With optB86b-vdW, we obtain for wurtzite cadmium selenide [P6_3mc, No. 186] a length of lattice vector a of 4.338 angstrom and a c-axis lattice parameter of 7.092 angstrom. Experimentally, it has a = 4.298 Å (hexagonal).
Calculations on olivine lithium manganese phosphate with DFT-LDA (remark: of the electrons alone, at long wavelengths) yield a real part of the refractive index of 1.90 and a birefringence δ of 0.0860. Experiment gives it a refractive index of 1.682 (lithiophilite, olivine type, at 589 nm, greatest principal value, natural mineral) and a size of the birefringence of 0.01 (lithiophilite, single crystal, at 589 nm).
Calculations on dhcp La [P63/mmc] with vdW-DF2 yield a mean atomic volume of 40.9 Å3/atom. Measurements on La (P63/mmc) find a volume of 37.42 Å³/atom (diffraction).
With PBE0, we obtain for monoclinic CsInTe2 [C2/c, No. 15] a length of lattice vector a of 12.574 angstrom, a lattice constant b of 12.575 angstrom, a c-axis lattice parameter of 18.300 angstrom and a ∠(a, c) of 99.87 degrees.